First-principles data

r2SCAN+rVV10 gives PTeSe3 (#14) a valence band DOS mass of 2.8 m_0, an effective density of states in the valence band at 300 K of 1.2e+20 cm^-3 and a VB1–VB2 splitting of 0.00 eV.
r2SCAN+rVV10 gives Rb4AgAuAs2 (#12) a cell volume per atom of 31.8 A^3/atom.
r²SCAN gives GaSnTaO6 (#163) a shortest Ga–O distance of 1.98 Å, a shortest Ta–O distance of 1.98 Å and a shortest Sn–O distance of 2.09 Å.
r²SCAN predicts that ZrCrIn5 (P4/mmm) has a mean Bader basin volume V_Bader of Zr of 17.9 Å^3, a mean Bader basin volume V_Bader of Cr of 14.5 Å^3 and a mean Bader basin volume V_Bader of In of 24.9 Å^3.
r2SCAN+rVV10 gives Tm(NO3)3 (P21/c) a B/G ratio of 1.73, a longitudinal acoustic velocity of 3.67 km s⁻¹, a v_t of 2.10 km s⁻¹, a mean acoustic wave velocity of 2.33 km s⁻¹, a Debye temperature (Θ_D) of 305 K and an amorphous limit of the lattice thermal conductivity of 0.85 W m-1 K-1.
r2SCAN+rVV10 gives Pd4Te3Br4 (#2) a B/G ratio of 2.40, a longitudinal acoustic velocity of 2.40 km s⁻¹, a v_t of 1.25 km s⁻¹, a mean acoustic wave velocity of 1.39 km s⁻¹, a Debye temperature (Θ_D) of 139 K and an amorphous limit of the lattice thermal conductivity of 0.30 W m-1 K-1.
r2SCAN+U predicts that Pb2NiPdO6 (#146) has an EFG tensor eigenvalue V_zz for Ni of 0.39 ×10²¹ V/m², a η_Q(Ni) of 0.12, a magnitude of e²qQ/h at the Ni site of 1.53 MHz and a highest-frequency Ni NQR line of 0.769 MHz.
r2SCAN shifted to the HSE06 gap gives IrAsS (Pmn21) a long-wavelength refractive index of 3.53, an electronic dielectric constant of 12.5, a real part of the complex refractive index at 589 nm of 4.00, an optical birefringence (λ → ∞) of 0.046, a birefringence (λ = 589 nm) of 0.136 and a direct optical absorption onset E_onset at 1 μm⁻¹ of 2.33 eV.
r²SCAN predicts that ZrPt2Au (#139) has a computed E_g^SOC of 0.00 eV.
r²SCAN gives Ca8MgAu2 (#12) a N(E_F) including spin-orbit coupling of 0.73 per eV per atom.
r2SCAN+U gives CoSO4·H2O (#15) a shear modulus of elasticity of 28.8 GPa, a Young's modulus E of 74.6 GPa, a Poisson's ratio (μ) of 0.30, a D_calc of 3.24 g/cm³, a bulk modulus under hydrostatic loading of 55.9 GPa and a universal elastic anisotropy index of 1.0. Experiment gives it a density of 3.075 g/cm³ (298 K) and a bulk modulus of 53 GPa (single crystal, 295 K, single-crystal XRD in a diamond anvil cell).
r2SCAN+U predicts that Hg2Co2SF6 (Fd-3m) has an enthalpy of formation of -1.83 eV/atom.
r²SCAN predicts that Li4Sm3YSe8 (#166) has an enthalpy of formation of -1.95 eV/atom.
r²SCAN gives Ca2Pt4ZnGe3 (#115) a worst-axis ρ_0λ of 30.3 ×10⁻¹⁶ Ω m².
r²SCAN predicts that ZrTa8Nb2 (C2/m) has a cell volume per atom of 18.4 A^3/atom.
r²SCAN predicts that Ba3Pb2BiO9 (#2) has a 5d-projected local density of states at the Fermi level per eV per barium atom of 0.004, a 6s-projected local density of states at the Fermi level per eV per lead atom of 0.086, a 6p-projected local density of states at the Fermi level per eV per lead atom of 0.022, a 6s-projected local density of states at the Fermi level per eV per bismuth atom of 0.15, a 6p-projected local density of states at the Fermi level per eV per bismuth atom of 0.017 and a 2p-projected local density of states at the Fermi level per eV per oxygen atom of 0.063.
r2SCAN+U gives ZrTaVO6 (#102) an electron mass m* in the basal (ab) plane of 7.8 m_0 and an electron effective mass m_e* along the c direction of 3.0 m_0.
r2SCAN+U predicts that NaAl2WO6 (#15) has a shortest Al–O distance of 1.75 Å, a shortest W–O distance of 1.86 Å and a shortest Na–O distance of 2.28 Å.
r²SCAN predicts that V5Fe6Sn (Immm) has a N(E_F) including spin-orbit coupling of 0.71 per eV per atom.
r²SCAN predicts that BaSr4In5 (#123) has a 5d-projected local density of states at the Fermi level per eV per barium atom of 0.18, a 4d-projected local density of states at the Fermi level per eV per strontium atom of 0.17, a 5s-projected local density of states at the Fermi level per eV per indium atom of 0.028 and a 5p-projected local density of states at the Fermi level per eV per indium atom of 0.25.
HSE gives Rb2CdGaSb2 (#72) a computed band gap of 0.00 eV.
r²SCAN predicts that Sc4PdPt2 (R-3m) has an imaginary dielectric function ε_2 (interband only) at 3 eV of 6.6 and an imaginary dielectric function ε_2 (interband only) at 5 eV of 11.
r2SCAN+U+rVV10 gives Fr2MnBr4 (#11) a number of electrons in occupied 3d states per Mn atom of 5.2, an occupied Mn 3d band center relative to the valence band maximum of -2.80 eV, a number of electrons in occupied 4p states per Br atom of 5.7 and an occupied Br 4p band center relative to the valence band maximum of -1.38 eV.
r²SCAN predicts that Ir2MoIn (#123) has an enthalpy of formation of -0.25 eV/atom.
r²SCAN predicts that MgHfPtCu (F-43m) has a number of electrons in occupied 5d states per Hf atom of 3.3, an occupied Hf 5d band centre relative to E_F of -2.78 eV, a number of electrons in occupied 5d states per Pt atom of 9.0, an occupied Pt 5d band centre relative to E_F of -4.00 eV, a number of electrons in occupied 3d states per Cu atom of 9.7 and an occupied Cu 3d band centre relative to E_F of -3.29 eV.
r²SCAN gives LiAc2PdO6 (P21/c) a mean Bader basin volume V_Bader of Li of 2.7 Å^3, a mean Bader basin volume V_Bader of Pd of 9.8 Å^3, a mean Bader basin volume V_Bader of Ac of 20.0 Å^3 and a mean Bader basin volume V_Bader of O of 12.2 Å^3.
r²SCAN predicts that Na3Ba7Pd2 (Cmmm) has a reflectance dip wavelength of 490 nm and a minimum reflectance of the dip of 35 %.
r²SCAN predicts that Nb8C2N (#12) has a σ_abs/V for a small spherical nanoparticle in water at λ = 400–700 nm of 12 μm²/μm³ and a σ_abs/V for a small spherical nanoparticle in water at λ = 700–1350 nm of 4.2 μm²/μm³.
r2SCAN + SOC predicts that Ni4PtCu4 (#139) has a Ni orbital moment for magnetization along the a axis of 0.033 μB and an orbital contribution to the Ni magnetic moment with spins oriented along the c axis of 0.047 μB.
r2SCAN + SOC predicts that PSe (C2/m) has a spin-splitting energy ΔE (VB) of 0.00 meV, a spin-splitting coefficient α_VB of 0.00 eV Å, a spin-orbit-induced spin splitting in the conduction band of 0.00 meV and a conduction-band spin-splitting coefficient α of 0.00 eV Å.
HSE predicts that CsRbCd2F6 (#123) has a computed band gap of 5.33 eV.
r²SCAN predicts that Zr2Al (Cmcm) has a Bader partial charge averaged over Zr sites of 0.53 e and a Bader partial charge averaged over Al sites of -1.07 e.